DFT results

* YNi₄Si in Cmmm, orthorhombic: the RPA on formation and cohesion (on PBEsol's orbitals) formation energy by the RPA -0.56 eV per atom
* lithium strontium orthosilicate in P3₁21, trigonal: the RPA on formation and cohesion (on PBEsol's orbitals) formation energy by the RPA -2.91 eV per atom, cohesive energy by the RPA 5.20 eV per atom
* LiNiCuGa in F4̄3m, cubic: the RPA on formation and cohesion (on PBEsol's orbitals) formation energy by the RPA -0.24 eV per atom
* monoclinic Ga2S3 in Cc: the RPA on formation and cohesion (on PBEsol's orbitals) formation energy by the RPA -0.82 eV per atom, cohesive energy by the RPA 3.49 eV per atom [expt.: formation enthalpy = -122.8 kcal/mol (298 K), cohesive energy = 3.92 eV per atom (heats of formation)]
* Nb2Tc in I4/mmm: the RPA on formation and cohesion (on PBEsol's orbitals) formation energy by the RPA -0.29 eV per atom
* YPd₂Al₃ in P6/mmm, hexagonal: the RPA on formation and cohesion (on PBEsol's orbitals) formation energy by the RPA -0.89 eV per atom, cohesive energy by the RPA 4.34 eV per atom
* Rh₄Be₅ in P3̄1m, trigonal: the RPA on formation and cohesion (on PBEsol's orbitals) formation energy by the RPA -0.60 eV per atom, cohesive energy by the RPA 4.78 eV per atom
* MnP-type NiSi in Pnma: the RPA on formation and cohesion (on PBEsol's orbitals) formation energy by the RPA -0.41 eV per atom [expt.: formation enthalpy = -89.9 kJ/mol (298 K)]
* LiMoN2 in P63/mmc: the RPA on formation and cohesion (on PBEsol's orbitals) formation energy by the RPA -0.47 eV per atom, cohesive energy by the RPA 4.85 eV per atom [expt.: LiMoN2 (R3): formation enthalpy = -1 eV/atom (high-temperature calorimetry)]
* Nb₂SnB in P6₃/mmc, hexagonal: the RPA on formation and cohesion (on PBEsol's orbitals) (remark: from white Sn) formation energy by the RPA -0.53 eV per atom
* LaRhPtGeSi in P4/nmm, tetragonal: the RPA on formation and cohesion (on PBEsol's orbitals) formation energy by the RPA -1.04 eV per atom
* MgNiSi in Cmcm: the RPA on formation and cohesion (on PBEsol's orbitals) formation energy by the RPA -0.38 eV per atom